DFT results

- Na3SiHS3 [R3m]: DFT-r2SCAN cell volume per atom 21.6 Å3/atom
- BeTl2SiO4 [R3]: DFT-r2SCAN cell volume per atom 13.2 Å3/atom
- Ir2RhTe6 [P-1]: DFT-r2SCAN cell volume per atom 25.4 Å3/atom
- K2GeF6 [P63mc]: DFT-r2SCAN cell volume per atom 14.5 Å3/atom; vs lab value: K2GeF6 (P-3m1): volume 14.13 Å³/atom (diffraction)
- NaNi2MnO6 [C2221]: r2SCAN+U cell volume per atom 11.7 Å3/atom
- PtLa [Fm-3m]: DFT-PBE cell volume per atom 27.3 Å3/atom
- RaUO4 [P-1]: r2SCAN+rVV10 cell volume per atom 19.7 Å3/atom
- Pd2ScY [Fm-3m]: DFT-PBE cell volume per atom 20.0 Å3/atom